Calculated properties

When SnO (P4/nmm) is measured, the optical gap is 4.2 eV (nanostructure, 1 layer, electron energy-loss onset). When an ultrathin sheet of SnO in Pca2_1 (2 layers thick) is calculated with HSE, the calculated bandgap energy is 2.9 eV. When the (11-20) surface of HfTiNi2Si2 in R3m (6.0 Å film) is calculated with DFT-LDA, the calculated bandgap energy is 0.0 eV. We ran BEEF-vdW on NiPd5(1 1 0) surface in P4/mmm (7.7 Å thick film) and found that its calculated bandgap energy is 0.0 eV. When In4Na4As3P in P1 is calculated with HSE, the calculated bandgap energy is 0.8 eV. When Au3Rb5O2(1 0 0) surface in Pbam (11.0 Å thick film) is calculated with HSE, the calculated bandgap energy is 1.7 eV. When PtMgLiSb(1 1 0) surface in F-43m (4.6 Å thick film) is calculated with HSE, the calculated bandgap energy is 0.0 eV. We ran HSE on the (100) surface of YZrGe in P4/nmm (8.3 Å film) and found that its calculated bandgap energy is 0.0 eV. When AlNi8(0 0 1) surface in I4/mmm (7.0 Å thick film) is calculated with HISS, the calculated bandgap energy is 0.0 eV.